First-principles data

compound  space group  theory  remark  bulk modulus B [GPa]  measured
orthorhombic TaW3  No. 71  MACE-MPA-0 (machine-learned potential)  -  345  -
monoclinic In3Bi3Te5Se  No. 8  r2SCAN  -  21  -
tetragonal BaIn6Al2  No. 123  PBEsol  -  43  -
Pb4O2SBr2  C2/m  SevenNet-0 (machine-learned potential)  -  18  -
trigonal Fe2Co  No. 164  MEAM (force field)  -  197  -
tetragonal ScTe4  No. 124  PBEsol  -  29  -
FeIr5In4  P4/mmm  MACE-MPA-0 (machine-learned potential)  -  183  -
La3RuTe  C2/m  PET-OMat-S (machine-learned potential)  -  41  -
WNi2  P6/mmm  r2SCAN  -  278  -
monoclinic Co2PdPtNi8  No. 12  PBEsol  -  231  -
monoclinic CoCu4Al5  No. 12  SevenNet-0 (machine-learned potential)  -  107  -
orthorhombic VCu3O6  No. 36  PET-OMat-S (machine-learned potential)  -  42  -
tetragonal Hf4IrAu  No. 123  PBEsol  -  159  -
monoclinic RuRhNi3  No. 8  PET-OMat-S (machine-learned potential)  -  224  -
VW2Fe4Ga  Pmmm  r2SCAN  doubtful  138  -
hexagonal Fe6SiGe2  No. 189  PET-OMat-S (machine-learned potential)  -  142  -
NaCl-type ScP  -  PET-OMat-S (machine-learned potential)  -  91  -
tetragonal Cs2NbSeCl5  No. 107  PET-OMAD-S+D3(BJ) (machine-learned potential)  -  18  -
CaN6  Fddd  HSE06  -  47  bulk modulus 31 GPa
trigonal TlCdInBr6  No. 149  PET-OMAD-S (machine-learned potential)  -  17  -
FePd2Ni6  C2/m  MACE-MPA-0 (machine-learned potential)  -  192  -
trigonal RaCoO6At  No. 149  PET-MAD-S 1.6 (machine-learned potential)  -  86  -
rock-salt InSe  Fm-3m  MACE-MPA-0 (machine-learned potential)  -  34  bulk modulus 51.2 GPa (rock-salt, high-pressure phase, extrapolated to zero pressure, powder XRD)
Ga7N3SbAs3  R3  PET-OMAD-S (machine-learned potential)  -  93  -
tetragonal FeNi4  No. 87  PBEsol  -  224  -
tetragonal ordered Ga0.2Al0.8P0.4As0.6  No. 119  PET-MAD-S 1.6 (machine-learned potential)  -  72  -
tetragonal V4Rh4Co  No. 139  MACE-MPA-0 (machine-learned potential)  -  197  -
hexagonal YNi2In  No. 194  MACE-MPA-0 (machine-learned potential)  -  75  -
Cs2InBr5  P4/mmm  PBEsol+D3  -  15  -
ZrGeO4  P4/nbm  PBEsol  -  234  ZrGeO4 (I41/a): bulk modulus 238 GPa (high-pressure angle-dispersive powder X-ray diffraction)
LaPdGa  P-6m2  MACE-MPA-0 (machine-learned potential)  -  66  -
monoclinic CuAg3Ga2Al2Te8  No. 5  PET-OMAD-S (machine-learned potential)  -  49  -